Calculated properties

Q: What does r²SCAN+D3(BJ) give for Ni2In-type CaH2 (P63/mmc) (started as P63/mmc)?
A: The formation enthalpy is -0.7 eV/atom.
Experimentally, CaH2 (orthorhombic, C29 type, Pnma) has a formation enthalpy of -45.1 kcal/mol.

Q: What does LDA give for AlGa4In3Sb8 (Pm) (remark: doubtful: it includes the strain energy of another functional's geometry)?
A: The formation enthalpy is -0.1 eV/atom.

Task: estimate the optB86b-vdW result for Ba2O6TaTi (P4/mmm) (remark: doubtful: it includes the strain energy of another functional's geometry).
Answer: formation enthalpy -3.3 eV/atom

Q: What does PBEsol give for Pb3Zn3S2Se4 (P-3m1)?
A: The formation enthalpy is -0.4 eV/atom.

Q: What does PBEsol give for C2HfSi (P3m1)?
A: The formation enthalpy is -0.1 eV/atom.

Task: estimate the PBEsol result for CsAgF4 (cesium tetrafluoroargentate(III)) (P4/mmm).
Answer: formation enthalpy -1.7 eV/atom

Q: What does SOGGA11 give for BiGaIn4P4 (R3m)?
A: The formation enthalpy is -0.1 eV/atom.

Q: What does optB88-vdW give for Cs2K2Se4Zr (C222)?
A: The formation enthalpy is -1.4 eV/atom.

Q: What does PBEsol give for triclinic strontium magnesium molybdate?
A: The formation enthalpy is -2.7 eV/atom.

Task: estimate the vdW-DF2 result for CuS2O7 (P-1) (remark: doubtful: it includes the strain energy of another functional's geometry).
Answer: formation enthalpy -1.1 eV/atom

Task: estimate the MACE-MPA-0 (machine-learned potential) result for Mn2STe (I-42d) (remark: not the ground state).
Answer: formation enthalpy -0.3 eV/atom

Q: What does PBEsol give for Au2GaSb2 (Cmc21)?
A: The formation enthalpy is -0.1 eV/atom.

Task: estimate the SevenNet-l3i5 (machine-learned potential) result for Al5Cu2NiRu2 (Cm).
Answer: formation enthalpy -0.4 eV/atom

Task: estimate the vdW-DF-C09 result for Cl6GaInMn (P312) (spins ferromagnetic) (remark: doubtful: it includes the strain energy of another functional's geometry).
Answer: formation enthalpy -1.3 eV/atom

Q: What does RPA@r²SCAN give for SrTiH4 (R-3m) (remark: doubtful: it includes the strain energy of another functional's geometry)?
A: The formation enthalpy is -0.3 eV/atom.

Task: estimate the r²SCAN+D3(BJ) result for Ge3TeSSe4 (P3m1).
Answer: formation enthalpy -0.1 eV/atom

Task: estimate the PBEsol result for Co2S3Se3V2 (Pm).
Answer: formation enthalpy -0.7 eV/atom

Q: What does N12 give for AuNi8Sc2Zn (P-4m2)?
A: The formation enthalpy is -0.4 eV/atom.

Task: estimate the r2SCAN result for Be2HgZn2Te5 (I-4m2).
Answer: formation enthalpy -0.4 eV/atom

Q: What does PBEsol give for Ga2SbAs (Imm2) (remark: doubtful: a label or description may not fit the structure that was computed)?
A: The formation enthalpy is -0.1 eV/atom.

Q: What does r2SCAN give for As2Ba2Cd (Ibam)?
A: The formation enthalpy is -1.1 eV/atom.

Q: What does PBEsol give for LaSb2 (lanthanum diantimonide) (Cmmm)?
A: The formation enthalpy is -0.9 eV/atom.
In the lab, LaSb2 (Cmce) shows a formation enthalpy of -276 kJ/mol (300 K, direct-reaction isoperibol calorimetry).

Q: What does SCAN give for HfInS2 (R-3m) (remark: doubtful: it includes the strain energy of another functional's geometry)?
A: The formation enthalpy is -1.3 eV/atom.

Task: estimate the RPA@PBEsol result for Cr2InC (R3m) (remark: doubtful: it includes the strain energy of another functional's geometry).
Answer: formation enthalpy 0.0 eV/atom

Q: What does SevenNet-l3i5 (machine-learned potential) give for Co4Fe3Si2 (P-3m1)?
A: The formation enthalpy is -0.4 eV/atom.

Q: What does r²SCAN+D3(BJ) give for IOPu (P4/nmm)?
A: The formation enthalpy is -2.8 eV/atom.

Task: estimate the r²SCAN-L result for MnPt4Pd3 (I4/mmm).
Answer: formation enthalpy -0.2 eV/atom

Q: What does rVV10 give for HfSSe9Ta4 (R3m)?
A: The formation enthalpy is -0.8 eV/atom.

Q: What does r2SCAN give for Cd4SSe2Te (P4/mmm)?
A: The formation enthalpy is -0.6 eV/atom.

Q: What does BLYP give for AlAuLiSc (F-43m)?
A: The formation enthalpy is -0.7 eV/atom.

Q: What does HSE06 give for Pb3CdS4 (P4/mmm) (remark: doubtful: it includes the strain energy of another functional's geometry)?
A: The formation enthalpy is -0.5 eV/atom.

Task: estimate the TPSS result for C2NbSi (P3m1) (remark: doubtful: it includes the strain energy of another functional's geometry).
Answer: formation enthalpy 0.0 eV/atom